- Ni4MnGe3 in Im-3m, #229: r2SCAN+SOC (remark: not the ground state) density of states within about 0.2 eV of the Fermi level 0.399 states/eV per atom, largest spin moment on one atom 3.851 μB, largest orbital moment on one atom, in size 0.010 μB
- ordered AgCl0.75Br0.25 in I-42m, #121, [001] axis strained uniaxially by +0.75%: HISS computed band gap 3.23 eV
- delafossite silver aluminium oxide in R-3m, #166, at 3 GPa: r²SCAN lattice constant a 2.861 Å, lattice constant c 18.31 Å, density 6.404 g/cm³, mean distance to the nearest neighbour 1.955 Å, shortest distance from Ag to its first shell of neighbours 2.098 Å, longest distance from Ag to its first shell of neighbours 2.098 Å [expt.: AgAlO2 (3-layer polytype, R-3m) at ambient pressure: a = 2.887, c = 18.316 Å (powder XRD)]
- Ti3Ir2Ga3 in P-62m, #189, at the lattice parameters of Ti3Co2Ga3: r2SCAN+rVV10 density of states within about 0.2 eV of the Fermi level 0.298 states/eV per atom
- YCu5 in F-43m, #216: PET-OMat-S (machine-learned potential) volume 14.4 Å³/atom [expt.: YCu5 (P6/mmm): volume = 14.81 Å³/atom (diffraction)]
- TaTiSn2C4 in P3m1, #156: HSE formation energy 0.38 eV/atom
- DyPdBi in F-43m: optB86b-vdW+U (remark: not the ground state) density of states within about 0.2 eV of the Fermi level 2.635 states/eV per atom, mean Fermi velocity 0.492 10⁵ m/s, spin polarisation near the Fermi level -94.68 %, largest spin moment on one atom 4.783 μB
- MgTiPt2 in P4/mmm: HSE magnetic moment 0.19 μB/atom
- CSi11 in Pmm2, #25: r²SCAN bulk modulus 105 GPa
- SrCdS2O8 in R-3, #148, at the lattice parameters of SrMgS2O8: r2SCAN+D4 static dielectric constant 7.6
- L10 ZnPt in P4/mmm, on the lattice of MnPt: HSE12 computed band gap 0.00 eV
- Al3NAs2 in I-4m2, #119, [110] axis strained uniaxially by +1.5%: r²SCAN mean transverse strain -0.483 %
- ZrSiC2 in P3m1, #156: DFT-LDA hole mass (harmonic mean over directions) 0.371 m_e
- ordered SbSe0.5S1.5 in Cm, #8: DFT-LDA (remark: doubtful: it includes the strain energy of another functional's geometry) formation energy -0.27 eV/atom
- Pb2CdS2Se in P3m1: HSE12 (remark: doubtful) electron effective mass 0.19 m_e
- NbCo4Al in F-43m, #216: DFT-LDA density of states within about 0.2 eV of the Fermi level 1.166 states/eV per atom
- NaInO2 (sodium indate) in I-42d, #122: HSE (remark: doubtful: it relaxed to a cell whose proportions differ from the given one's by over 8%) lowest optical phonon at the zone centre (negative if imaginary) 145.2 cm⁻¹
- BaSrMg in F-43m, #216, at the lattice parameters of BaSrIn: rev-vdW-DF2 density of states within about 0.2 eV of the Fermi level 1.544 states/eV per atom, mean Fermi velocity 2.789 10⁵ m/s
- LaAuAs in P3m1, #156: GGA-PBEsol lowest optical phonon at the zone centre (negative if imaginary) 25.14 cm⁻¹
- SnPtS2Se2 in C2/m, +1.6% uniaxial strain along [001], other dimensions held: rVV10 energy relative to the unstrained cell 2.304 meV/atom, uniaxial stress, positive in tension 1.917 GPa
- ordered Ta0.75Nb0.25 in Cmcm, #63: r²SCAN electron-phonon coupling constant λ 1.117, electrons' mean free path at 300 K 2.683 nm
- HfPbS3Te in P3m1, #156: optB86b-vdW (remark: doubtful: it includes the strain energy of another functional's geometry) formation energy -0.87 eV/atom
- Sn2S3 in R-3m: r²SCAN (remark: doubtful: it includes the strain energy of another functional's geometry) formation energy -0.43 eV/atom [expt.: Sn2S3 (Pnma): formation enthalpy = -263.59 kJ/mol (298 K)]
- InN in F-43m, -0.8% biaxial strain in the (001) plane: optB88-vdW energy relative to the unstrained cell 0.886 meV/atom, mean in-plane stress, positive in tension -1.042 GPa